cubic CsPbBr3 (+1.2% uniaxial strain along [110]) was studied in HSE06@PBE, where its calculated energy gap equals 2.36 eV.
TiCrCo4 (#216) (-0.75% biaxial strain in the (001) plane) was studied in PBE, where its calculated energy gap equals 0.00 eV.
Within SevenNet-0 (machine-learned potential), RuAl5Cu (#187) is found to have a mean atomic volume of 15.1 Å³ per atom.
Within PBEsol, β′-MoO3 (P21/c) is found to have a minimum first-shell coordination distance d_min of O of 1.730 angstrom and a longest O–X distance (X = first-shell neighbor) of 1.904 angstrom.
KMn2As2 (#139) was studied in MACE-MPA-0 (machine-learned potential) (remark: not the ground state), where its elastic stiffness c44 equals 20.58 GPa, its Poisson's ratio (Voigt–Reuss–Hill average) equals 0.221, its vL (polycrystal) equals 3.595 km s⁻¹, its transverse elastic wave velocity in the polycrystal equals 2.152 km s⁻¹ and its elastic Debye temperature θD equals 255.8 K.
Within r2SCAN, CsPbIBr2 (#123) (on the lattice of CsPbICl2) is found to have a calculated energy gap of 1.20 eV.
Within RPBE, Mg4SeTe3 (P3m1) is found to have an average electron effective mass of 0.20 m_0.
A sheet of BiSb5Se9 (+2.4% uniaxial strain in its plane, at right angles to a shortest lattice vector) was studied in PBEsol, where its energy relative to the unstrained structure equals 3.135 meV per atom and its 2D uniaxial stress σ (positive in tension) equals 1.504 N/m.
Ag2InScO4 (#164) (+1% biaxial strain in the (0001) plane) was studied in PBEsol, where its lattice parameter along the a axis equals 3.263 angstrom, its c-axis length equals 12.37 angstrom, its crystallographic density Dx equals 6.401 g/cm3, its mean nearest-neighbour distance equals 2.079 angstrom, its minimum first-shell coordination distance d_min of Ag equals 2.051 angstrom and its longest Ag–X distance (X = first-shell neighbor) equals 2.067 angstrom.
Within PET-MAD-S 1.6 (machine-learned potential), Zr2VN3 (#187) is found to have a B0 of 236 GPa.
Within PET-OMat-S+D3(BJ) (machine-learned potential), kappa-Al2O3 is found to have a mean atomic volume of 9.1 Å³ per atom. As measured, it has a volume of 8.97 Å³/atom (diffraction).
Within PBE0@PBE, NaAsF6 (R-3) is found to have a calculated direct gap Eg,dir of 8.547 eV.
HfMoO5 (#31) was studied in PBEsol, where its average electron effective mass equals 1.02 m_0.
SmSI-type HfNCl (+1.5% biaxial strain in the (0001) plane) was studied in optB88-vdW, where its energy relative to the unstrained structure equals 5.836 meV per atom and its half-trace of the in-plane stress tensor (compression negative) equals 3.597 GPa.
HfWN2 (P-6m2) was studied in LDA, where its elastic stiffness c13 equals 185.7 GPa, its elastic stiffness c33 equals 694.4 GPa, its elastic stiffness c44 equals 219.7 GPa, its Poisson's ratio (Voigt–Reuss–Hill average) equals 0.237, its vL (polycrystal) equals 6.469 km s⁻¹ and its transverse elastic wave velocity in the polycrystal equals 3.796 km s⁻¹.
Within PBEsol, DyFeCo4 (#187) (+1% biaxial strain in the (0001) plane, other dimensions held) is found to have a magnetic moment of 2.13 μ_B/atom.
Within rev-vdW-DF2, ScAlO3 (#155) (+0.5% uniaxial strain along [0001]) is found to have a calculated direct gap Eg,dir of 4.536 eV.
Within LDA, a sheet of FeBr2 (+3% biaxial strain in its plane) (remark: without LO-TO splitting) is found to have a highest Γ-point phonon frequency of 234 cm-1.
Sn7Si5 (#156) was studied in PBE, where its crystallographic density Dx equals 4.586 g/cm3, its mean nearest-neighbour distance equals 2.607 angstrom, its lattice parameter along the a axis equals 4.346 angstrom, its c-axis length equals 21.50 angstrom and its average distance from the Sn site to its 4 nearest neighbors equals 2.731 angstrom.
NbTa3Si4 (#47) (at 5 GPa) was studied in PBE, where its density of states within about 0.2 eV of the Fermi energy equals 0.404 states/eV per atom.
Within PBEsol, VAlO3 (#155) (+1% biaxial strain in the (0001) plane) (remark: doubtful: the average over energy may be far from the value at the Fermi level itself, and can even change the other way) is found to have a density of states within about 0.2 eV of the Fermi energy of 0.490 states/eV per atom.
Within SevenNet-0 (machine-learned potential), ThSbS (#129) is found to have a mean atomic volume of 25.7 Å³ per atom.
Pt4TiSi3 (#6) (-2.4% biaxial strain in the (010) plane, other dimensions held) was studied in MACE-MPA-0 (machine-learned potential), where its energy relative to the unstrained structure equals 20.83 meV per atom and its half-trace of the in-plane stress tensor (compression negative) equals -9.407 GPa.
Within r2SCAN, Th2N2Te (#139) is found to have a mean atomic volume of 22.2 Å³ per atom. In experiments on Th2N2Te (I4/mmm), the volume is 21.81 Å³/atom (diffraction).
K4HI3 (#123) was studied in r2SCAN, where its directional harmonic mean hole mass ⟨1/mh*⟩⁻¹ equals 8.995 m_0.
Within r2SCAN, InAl5P6 (#156) (remark: doubtful: it includes the strain energy of another functional's geometry) is found to have a formation energy of -0.66 eV/atom.
Within r2SCAN, Ga4Al3As7 (#8) (Cm order with 43% unlike pairs) is found to have a calculated direct gap Eg,dir of 1.564 eV.
Sn3Si (R3m) was studied in r2SCAN, where its mean atomic volume equals 31.2 Å³ per atom.
ZrWMo2S8 (#25) (+1% uniaxial strain along [100]) was studied in PBE+D3(BJ) (remark: doubtful: the average over energy may be far from the value at the Fermi level itself, and can even change the other way), where its density of states within about 0.4 eV of the Fermi energy equals 0.302 states/eV per atom.
Within TPSS, Bi2CuSn (#12) (at 0.5 GPa) is found to have a density of states within about 0.2 eV of the Fermi energy of 0.533 states/eV per atom and a ⟨vF⟩ of 9.361 10⁵ m/s.
Fe3Co3Si2 (#160) (-1.5% biaxial strain in the (0001) plane) was studied in PBEsol, where its lattice parameter along the a axis equals 3.874 angstrom, its c-axis length equals 19.48 angstrom, its crystallographic density Dx equals 7.880 g/cm3, its mean nearest-neighbour distance equals 2.372 angstrom, its minimum first-shell coordination distance d_min of Si equals 2.366 angstrom and its longest Si–X distance (X = first-shell neighbor) equals 2.452 angstrom.
Within MACE-MPA-0+D3(BJ) (machine-learned potential), YLuSi2O7 (#5) is found to have a B0 of 144 GPa.